Zn2BeSTe2 [No. 186] by TASK => hole effective mass mh* harmonically averaged over directions 0.351 m_0
Ni2Pt3Ru [No. 156] by PBEsol => density of states N(E) averaged over approximately EF ± 0.2 eV 1.654 states/eV per atom, DOS spin polarization near EF -40.43 %, GH 78.44 GPa, Young's modulus (Voigt–Reuss–Hill average) 214.3 GPa, elastic stiffness coefficient c11 423.0 GPa, elastic stiffness coefficient c12 200.6 GPa
SrCuSi3 [I4mm] by rSCAN => calculated energy band gap 0.00 eV
Pt3Hf5 [No. 115], +3% uniaxial strain along [001] by PET-MAD-S 1.6 (machine-learned potential) => minimum optical phonon frequency ω_min at the Γ point (imaginary modes negative) 56.18 cm-1
SnSi7 [No. 38], +0.75% uniaxial strain along [001] by r2SCAN (remark: without LO-TO splitting) => highest phonon wavenumber at q = 0 (without LO–TO splitting) 494 cm-1
Ga2Mn [No. 191] by optPBE-vdW => net magnetic moment μ 0.00 μB/atom
BiSrS2Cl [No. 12], on the lattice of CaBiS2Cl by r2SCAN => mean NN distance 2.726 Å, avg. NN distance at the Sr site (6 neighbors) 2.871 Å
AuTaTi2 [No. 40] by r2SCAN (remark: doubtful: the average over energy may be far from the value at the Fermi level itself, and can even change the other way) => density of states N(E) averaged over approximately EF ± 0.2 eV 0.655 states/eV per atom
indium monophosphide (InP) by M08-SO => calculated energy band gap 2.67 eV; vs experimental value: band gap = 1.34 eV (zincblende, 300 K, direct)
Cd2Sc2O5 [R3m] by HSE06 => calculated minimum direct band gap 3.116 eV, hole effective mass mh* harmonically averaged over directions 0.975 m_0
LiPt5 [No. 12] by PBEsol => atomic volume 14.5 A^3/atom
HfO2 [Pa-3] by MACE-MPA-0 (machine-learned potential) (remark: without LO-TO splitting) => highest phonon wavenumber at q = 0 (without LO–TO splitting) 679 cm-1; vs experimental value: HfO2 (P21/c): highest zone-centre phonon = 773 cm⁻¹ (Raman scattering)
CuPtCo [No. 44] by PBEsol => lattice parameter a 2.664 Å, lattice constant b 3.610 Å, length of lattice vector c 7.768 Å, crystallographic density Dx 14.12 g/cm3, mean NN distance 2.561 Å
ScSeF [C2/m], +2.25% biaxial strain in the (001) plane by vdW-DF => minimum optical phonon frequency ω_min at the Γ point (imaginary modes negative) 82.02 cm-1
TlMn2AgTe4 [No. 121] by mBJ => maximum local spin moment 4.183 μ_B
AgBaI5Br [No. 1] by MS-PBEl (remark: doubtful: it includes the strain energy of another functional's geometry) => formation energy from the elements -0.76 eV atom⁻¹
In3BAs3Sb [No. 25] by PET-MAD-S 1.6 (machine-learned potential) => formation energy from the elements -0.06 eV atom⁻¹
Rh2BaGeAs [No. 107], -1.5% biaxial strain in the (001) plane by r2SCAN => density of states N(E) averaged over approximately EF ± 0.2 eV 0.393 states/eV per atom, strain energy per atom 4.928 meV/atom, average in-plane stress (σxx + σyy)/2 (tensile > 0) -2.440 GPa
ZrHf2Sc9 [No. 71] by HSEsol => density of states N(E) averaged over approximately EF ± 0.4 eV 1.205 states/eV per atom
Ag2InGaTe4 [I-4] by r2SCANh => calculated minimum direct band gap 1.202 eV; vs experimental value: AgGa0.5In0.5Te2 (alloy, I-42d): band gap = 1.12 eV (film, 295 K, optical absorption edge)
YAl3N4 [I-42m], on the lattice of YGa3N4 by PBEsol => minimum optical phonon frequency ω_min at the Γ point (imaginary modes negative) 227.3 cm-1, ⟨ε∞⟩ 5.747, isotropically averaged refractive index n(λ → ∞) 2.397, ne − no 0.012
GaAuMn [No. 194] by PBEsol (remark: without LO-TO splitting) => highest phonon wavenumber at q = 0 (without LO–TO splitting) 215 cm-1
Co3N [P6322] by PBEsol => lattice parameter a 4.466 Å, length of lattice vector c 4.276 Å, crystallographic density Dx 8.582 g/cm3, mean NN distance 1.847 Å; vs experimental value: Co3N (hexagonal close-packed): density = 7.92 g/cm³
Ta2Se3 [No. 11], -2% biaxial strain in the (010) plane by PBEsol (remark: without LO-TO splitting) => highest phonon wavenumber at q = 0 (without LO–TO splitting) 289 cm-1